[HSE] anatase TiO2 (I41/amd), (101) surface, 7.0 Å film: ionization energy = 8.70 eV; vs experiment: ionisation energy = 8.07 eV ((101) face, photoelectron spectroscopy)
[GGA-PBEsol] CuAl2-type FeGe2, Cr(Fe), 1/8 substitution (remark: doubtful): net spin moment of the cell = 7.615 μB
[LDA] FePdTe2 (P-3m1): net magnetic moment = 0.64 μB/atom
[r2SCAN-L] Cd3S2Te (P63mc) (remark: doubtful: it includes the strain energy of another functional's geometry): formation energy = -0.66 eV/atom
[r²SCAN] Ir4In2CaGe4 (I-42m), (100) face, 10.3 Å thick film: mean distance to the nearest neighbour = 2.522 Å, distance between the film's outermost nuclei = 9.541 Å, shortest distance between two atoms = 2.358 Å
[HSE] Cd5MgS4Te2 (Cm), Zn(Cd) (site 3 of 5), 1/15 substitution: substitution energy = -0.23 eV
[SG4] Cd2ZnWO6 (P21/c): calculated widest gap near the Fermi level = 2.410 eV, calculated gap between filled and empty levels = 2.410 eV
[GGA-PBEsol] Fe2EuSi2 (I4/mmm), (101) face, 7.3 Å thick film: mean distance to the nearest neighbour = 2.330 Å, distance between the film's outermost nuclei = 6.440 Å, shortest distance between two atoms = 2.210 Å
[optPBE-vdW] In2Ga2STe5 (Cm), (010) surface, 4.2 Å film: calculated smallest direct gap = 1.244 eV
[r2SCAN+SOC] W3VN4 (Imm2): density of states within about 0.2 eV of the Fermi level = 0.510 states/eV per atom
[GGA-PBEsol] Co2Pt2Ni7 (C2/m): volume = 11.3 Å³/atom
[PET-MAD-S 1.6 (machine-learned potential)] Mg4La4Zn3CdIn4 (P-43m): bulk modulus = 57 GPa